Calculated properties

Calculations on monoclinic hafnium oxide (on the r2SCAN structure) with DD-RSH-CAM with spin-orbit coupling yield a calculated E_g^dir of 6.85 eV. Experiment gives it a smallest direct gap of 5.61 eV (monoclinic, powder, 300 K, diffuse reflectance).
With GGA-PBEsol, we obtain for EuIn₂As₂ in P6₃/mmc, No. 194 an atomic volume of 26.9 Å3/atom. As measured, EuIn2As2 (P63/mmc) has a volume of 27.42 Å³/atom (90 K, diffraction).